{"compound": "cubic CsMnF3", "method": "PBEsol0", "remark": "not the ground state", "maximum local spin moment [μB]": 4.663, "observed": "ordered moment = 4.77 μB (for Mn, 10 K, neutron powder diffraction)"}
{"compound": "diamond cubic Si", "space_group": "Fd-3m", "method": "HSE06@PBE", "theoretical lowest direct bandgap [eV]": 3.293, "observed": "smallest direct gap = 3.4 eV (diamond, approximate)"}